Simulation summary

Compound & Symmetry & System & Functional & Remark & Result & lab value \\
\hline
PtPdSi$_{2}$ & No. 11 & +1.5% shear strain between [010] and [001] & DFT-PBE & - & calculated E$_{g}$ 0.0 eV & - \\
Ca$_{2}$RhO$_{4}$ & No. 64 & - & DFT (LDA) & doubtful & formation enthalpy -2.6 eV per atom & - \\
α-quartz silica & No. 152 & -1.2% biaxial strain in the (0001) plane & DFT-r2SCAN & - & calculated minimum vertical band gap 6.892 eV & unstrained SiO2 (P42/mnm): optical gap = 8.75 eV (single crystal, 290 K, optical absorption threshold) \\
CdMgSSe & No. 156 & +0.75% biaxial strain in the (0001) plane & PET-MAD-S 1.6 (machine-learned potential) & - & atomic volume 26 Å3/atom & - \\
NbW$_{3}$S$_{2}$Se$_{6}$ & No. 8 & -0.8% biaxial strain in the (001) plane & PBE+D3(BJ) & - & lattice parameter a 25.48 angstrom; unit-cell parameter b 3.258 angstrom; lattice parameter c 5.697 angstrom; density ρ 8.501 g cm⁻³; average nearest-neighbor distance 2.478 angstrom; distance from sulfur to the closest atom in its first coordination shell 2.413 angstrom & - \\
PtRhNiAl3 & P3m1 & - & LAK & - & atomic volume 13 Å3/atom & - \\
CoTiF$_{6}$ & No. 225 & - & DFT-PBEsol & not the ground state & average DOS within approximately ±0.4 eV of the Fermi level 0.482 states/eV per atom; spin polarization near E$_{F}$ -100 %; largest local magnetic moment (spin contribution) 2.580 μ_B & - \\
cubic barium titanate & No. 221 & - & WC & - & atomic volume 13 Å3/atom & volume = 12.89 Å³/atom (diffraction) \\
WMoS4 & P-6m2 & +2% biaxial strain in the (0001) plane & SevenNet-l3i5+D3(BJ) (machine-learned potential) & - & elastic strain energy 11.79 meV per atom; average in-plane stress (tensile positive) 5.212 GPa & - \\
cadmium metastannate (CdSnO$_{3}$) & No. 12 & -3% biaxial strain in the (010) plane & HSE06@PBE & - & calculated minimum vertical band gap 1.935 eV & unstrained CdSnO3 (Pnma): optical gap = 3.0 eV (at an unstated temperature) \\
PbCdS$_{2}$ & No. 166 & - & DFT-PBE & - & Hill shear modulus 23.71 GPa; E$_{Hill}$ 63.07 GPa; elastic stiffness constant C$_{11}$ 91.69 GPa; elastic stiffness constant C$_{12}$ 48.31 GPa; elastic stiffness constant C$_{13}$ 45.81 GPa & - \\
CaH$_{2}$GeO$_{4}$ & No. 122 & - & HSE06@PBE & - & calculated E$_{g}$ 6.2 eV & - \\